Calculated properties

C2H7N3O2 (P-1), -1.2% biaxial strain in the (010) plane | HSE06+D3 | average volume per atom 7.7 Å^3/atom [measured: unstrained C2H7N3O2 (P-1): volume = 7.98 Å³/atom (293 K, diffraction)]
molybdenum trifluoride (Pm-3m, no. 221) | AM05 | average volume per atom 17.0 Å^3/atom [measured: volume = 14.81 Å³/atom (diffraction)]
Ti3C2Si (P63/mmc, no. 194) | mTASK | D(E) averaged from about 0.4 eV below to about 0.4 eV above EF 0.277 states/eV per atom
C16H4F6P2Se2 (P-1, no. 2), under an applied pressure of 1.5 GPa | rVV10 | conduction-band effective mass 3.18 mₑ
Ta6VCrMn8 (I4/mmm) | PBEsol+DMFT | largest long-lived d-shell local moment in the paramagnetic state 0.467 μB | largest instantaneous d-shell magnetic moment 2.106 μB | quasiparticle mass enhancement 1/Z 1.297
gray arsenic (R-3m, no. 166), (0001) biaxial strain, ε = +2.4% | DFT-LDA | ΔE vs. the undeformed cell 12.34 meV atom⁻¹ | average in-plane stress (tensile positive) 3.999 GPa
SnHgRb2Se4 (I-42m, no. 121) | r2SCAN meta-GGA | elastic stiffness constant C13 8.79 GPa | elastic stiffness constant C33 64.37 GPa | elastic stiffness constant C44 9.07 GPa | ν_VRH 0.265 | longitudinal sound speed in the polycrystalline material 2.625 km s⁻¹ | polycrystalline transverse sound velocity 1.484 km s⁻¹
RuZrWN2 (R3m) | DFT-LDA | calculated band gap 0.00 eV
AlCu5Ni6 (Immm, no. 71), uniaxial strain ε = -2% along [010] | EAM (force field) | ΔE vs. the undeformed cell 1.390 meV atom⁻¹ | uniaxial stress (+ tensile, − compressive) -1.915 GPa
Ni2Co3IrTa2 (Cmmm, no. 65) | r2SCAN meta-GGA | density ρ 14.13 g/cm3 | mean NN distance 2.549 Å | lattice constant a 7.246 Å | lattice parameter b 7.406 Å | lattice parameter c 3.716 Å | ⟨d⟩ from the Ir site to its 12 NNs 2.627 Å
Ba2HgSbBi (Cmc21, no. 36), (001) biaxial strain, ε = +0.75% | r2SCAN meta-GGA | average volume per atom 39.3 Å^3/atom
AgNiCo3Nb (Cm, no. 8), Cm chemical order, 42% hetero-pairs | MACE-MPA-0 (machine-learned potential) | E_form -0.02 eV atom⁻¹
CoPd4Ni2Ag (P4mm) | MACE-MPA-0 (machine-learned potential) | bulk modulus B 154 GPa
MgMoIr2 (P4/mmm) | HSE06 hybrid DFT | lowest optical-branch frequency at the BZ center (negative for an imaginary mode) 109.4 cm-1
Ni6Ti7 (R-3m, no. 166) | r2SCAN+rVV10 | average volume per atom 13.3 Å^3/atom
TaS2 (Pa-3) | HISS+SOC (remark: doubtful: it includes the strain energy of another functional's geometry) | energy relative to the P42/mnm phase 311.2 meV atom⁻¹
Bi2CaLi2Na2 (R-3m, no. 166) | optB88-vdW | conduction-band effective mass 0.06 mₑ
Mn2LuBaO6 (P4/mmm, no. 123) | GGA-PBEsol | E_form -2.46 eV atom⁻¹
Mn7Ge (Fm-3m, no. 225) | TM (remark: doubtful: it includes the strain energy of another functional's geometry) | E_form 0.35 eV atom⁻¹
CoNi7 (R-3m, no. 166) | HISS (remark: doubtful: the cell isn't fully relaxed) | calculated band gap 0.00 eV
NiLaO2 (P4/mmm, no. 123), under an applied pressure of 15 GPa | GGA-PBEsol | net spin moment 0.02 Bohr magnetons per atom
Co3Ti2Ge (P63/mmc, no. 194) | SevenNet-0 (machine-learned potential) | shear modulus (VRH average) 57.82 GPa | Hill Young's modulus EH 157.7 GPa | elastic stiffness constant C11 283.4 GPa | elastic stiffness constant C12 140.8 GPa | elastic stiffness constant C13 146.4 GPa | elastic stiffness constant C33 308.9 GPa
YCo2NiGa4 (R-3m) | HSE06 hybrid DFT | bulk modulus B 120 GPa
NiO (Fm-3m), +1.6% biaxial strain in the (001) plane | GGA-PBEsol (remark: not the ground state; doubtful: two programs disagree under PBEsol) | net spin moment 0.59 Bohr magnetons per atom